Calculated properties

CoAg₃ (space group Pm3̄m, No. 221) by PET-OMat-S (machine-learned potential) => mean atomic volume 16.4 Å3/atom
C16H11BrO (space group P21/c) by rev-vdW-DF2 => calculated direct band gap 1.993 eV
NbMoWPt2Si6 (space group P1), P1 order with 100% unlike pairs by HSE (remark: doubtful: it includes the strain energy of another functional's geometry) => formation energy -0.35 eV/atom
MoNi3 (space group Pmmn), -1.2% biaxial strain in the (010) plane by PET-OMat-S (machine-learned potential) => mean atomic volume 11.6 Å3/atom; vs measured: unstrained MoNi3 (Pmmn): volume = 11.90 Å³/atom (diffraction)
Nb₅Cu₂ (space group I4/mmm, No. 139) by r²SCAN => density of states N(E) averaged over approximately EF ± 0.2 eV 0.916 states/eV per atom, elastic modulus C11 218.3 GPa, elastic modulus C12 161.8 GPa, elastic modulus C13 128.3 GPa, elastic modulus C33 273.7 GPa
LiAgGeN₂ (space group P4̄m2, No. 115) by GGA-PBEsol => K0 114 GPa
MnTe (space group I4/m, No. 87) by GGA-PBEsol => mean atomic volume 20.8 Å3/atom; vs measured: MnTe (P63/mmc): volume = 25.70 Å³/atom (300 K, diffraction)
MnTiCu (space group P4/nmm, No. 129) by PET-OMat-S (machine-learned potential) (remark: without LO-TO splitting) => highest phonon wavenumber at q = 0 (without LO–TO splitting) 289 1/cm
CuFe₅Se₈ (space group F4̄3m, No. 216) by PET-OMat-S (machine-learned potential) => lowest optical-branch frequency at the BZ center (negative for an imaginary mode) 15.64 1/cm
TaNbSi₃C₅ (space group P3m1, No. 156), -1% uniaxial strain along [1-100] by r²SCAN => lattice parameter a 3.164 Å, unit-cell edge length c 13.59 Å, mass density 5.856 g/cm³, mean nearest-neighbour (NN) spacing 1.935 Å, shortest C nearest-neighbour distance 1.885 Å, longest C–neighbour distance in the first coordination sphere 2.152 Å
SrCa₃Po₄ (space group Pm3̄m, No. 221) by r²SCAN => hole eff. mass (directional harmonic avg.) 0.270 m0, optical transition energy (median) 4.801 eV
NbSnS₄ (space group P2/m, No. 10), on the lattice of NbPtS4 by PBEsol+DMFT => max. long-lived d moment (PM state) 0.251 Bohr magnetons, max. instantaneous d moment 1.673 Bohr magnetons, quasiparticle mass enhancement factor m*/mb 1.159
Au₃TaS₃Te (space group R3m, No. 160) by TASK => hole eff. mass (directional harmonic avg.) 0.469 m0
TiNBr (space group R3̄m, No. 166), +0.75% biaxial strain in the (0001) plane by rev-vdW-DF2 => conduction-band effective mass 1.38 m0
Co₂B (space group P6₃/mmc, No. 194) by GGA-PBEsol => lowest optical-branch frequency at the BZ center (negative for an imaginary mode) 105.4 1/cm
PtI₂Br (space group C2/c, No. 15), -1% biaxial strain in the (001) plane by GGA-PBEsol (remark: doubtful: it relaxed to a cell whose proportions differ from the given one's by over 8%) => total energy per atom referenced to zero strain 0.683 meV atom⁻¹, avg. in-plane stress (+ = tension) -0.314 GPa
BaSrRhH₅ (space group Imm2, No. 44), +2.4% uniaxial strain along [100], other dimensions held by HSE => hole eff. mass (directional harmonic avg.) 1.545 m0, total energy per atom referenced to zero strain 1.291 meV atom⁻¹, uniaxial stress σ (positive in tension) 1.455 GPa
Ti₅Ir (space group C2/m, No. 12) by vdW-DF => density of states N(E) averaged over approximately EF ± 0.2 eV 1.450 states/eV per atom
CrCo2 (space group Pnma) by HSE => mean atomic volume 10.1 Å3/atom
SrPbO₂ (space group P3̄m1, No. 164) by HSE => mean atomic volume 17.2 Å3/atom
CH₃F₂NOS (space group P1̄, No. 2), at 1 GPa by LDA => conduction-band effective mass 1.79 m0
KSrHgSb (space group P4̄3m, No. 215) by SCAN => formation energy -0.76 eV/atom
Hf₆C₂B (space group P3̄1m, No. 162), P-31m order with 67% unlike pairs by SevenNet-0 (machine-learned potential) => mean atomic volume 17.0 Å3/atom
TaNb₄Ru₅ (space group P2/m, No. 10), +2.4% uniaxial strain along [001] by vdW-DF-cx => density of states N(E) averaged over approximately EF ± 0.2 eV 0.679 states/eV per atom
Sr2In6Ge (space group P-3m1) by HSE => elastic modulus C33 60.01 GPa, elastic modulus C44 18.62 GPa, Poisson's ratio from the Hill-averaged bulk and shear moduli 0.306, longitudinal acoustic velocity (polycrystalline average) 3.212 km s⁻¹, aggregate shear-wave velocity VS 1.697 km s⁻¹, ΘD (elastic) 186.2 K
C₂H₆Cl₅SeTa (space group Cmc2₁, No. 36), -1% biaxial strain in the (001) plane by HSE06+D3 => calculated E_gap 3.29 eV
ZrNbV₂Ge₂ (space group P4mm, No. 99) by HSE => density of states N(E) averaged over approximately EF ± 0.2 eV 0.283 states/eV per atom
MnGe (space group P213), +2% biaxial strain in the (111) plane, other dimensions held by r²SCAN => magnetic moment per atom 1.34 μB per atom; vs measured: unstrained MnGe (cubic B20 (FeSi type), P213): saturation moment per atom = 1 μB (ceramic, high-field magnetisation)
TlZn₂I₅ (space group C2, No. 5) by LDA (remark: doubtful) => hole eff. mass (directional harmonic avg.) 1.171 m0
Br (space group Cmce) by DD-PBE0 => calculated direct band gap 2.417 eV
Li₃Dy (space group Fm3̄m, No. 225) by GGA-PBEsol => magnetic moment per atom 1.22 μB per atom
SrRhIrGe2 (space group I-4m2), +0.5% biaxial strain in the (110) plane by PBEsol+DMFT => max. long-lived d moment (PM state) 0.033 Bohr magnetons, max. instantaneous d moment 1.154 Bohr magnetons, quasiparticle mass enhancement factor m*/mb 1.024